We ran PBE+U on Eu4Sc7Ru4 (Fm-3m) and found that its total magnetic moment per atom is 1.91 Bohr magnetons per atom.
When CoMnNi$_6$ (P4/mmm) (-1.5% [001] uniaxial strain) is calculated with GGA-PBE, the total magnetic moment per atom is 1.12 Bohr magnetons per atom.
We ran WC on Ni4MnAg3 (I4/mmm) and found that its total magnetic moment per atom is 0.66 Bohr magnetons per atom.
When Cr$_2$MnO$_4$ (I4$_1$md) is calculated with GGA-PBE, the total magnetic moment per atom is 0.00 Bohr magnetons per atom. When Cr2MnO4 (Fd-3m) is measured, the net moment is 0.157 μB/atom (roughly, in a non-collinear spiral order, at 5 K, from magnetisation curves, on a powder).
We ran r2SCAN meta-GGA on Cr$_3$Nb$_5$O$_{21}$V (Cm) and found that its total magnetic moment per atom is 0.20 Bohr magnetons per atom.
When NaO$_6$Si$_2$Ti (C2/c) (uniaxially strained by +1.5% along [100], zero transverse strain) is calculated with GGA-PBE, the total magnetic moment per atom is 0.10 Bohr magnetons per atom.
We ran vdW-DF-cx on AlFeLa$_2$O$_6$ (R$\bar{3}$) (-3% (0001) biaxial strain) and found that its total magnetic moment per atom is 0.10 Bohr magnetons per atom.
We ran TPSS on CoMnNiPt (Pmm2) (+1% (100) biaxial strain, out-of-plane dimension fixed) and found that its total magnetic moment per atom is 1.56 Bohr magnetons per atom.
We ran rev-vdW-DF2 on CoI$_4$Ni (C2/m) and found that its total magnetic moment per atom is 0.46 Bohr magnetons per atom.
We ran HSE06 hybrid DFT on KMn$_2$O$_3$Rb (R$\bar{3}$m) (at 3 GPa) and found that its total magnetic moment per atom is 1.42 Bohr magnetons per atom.
When NbO$_8$V$_3$ (Cmmm) (shear strain of +6.75% between the [001] and [100] directions) is calculated with SCAN, the total magnetic moment per atom is 0.33 Bohr magnetons per atom.
We ran GGA-PBE on L12 Fe$_3$Ge and found that its total magnetic moment per atom is 1.60 Bohr magnetons per atom. As measured, it has a saturation moment per atom of 1.65 μB (cubic L1_2 (ε1), 0 K).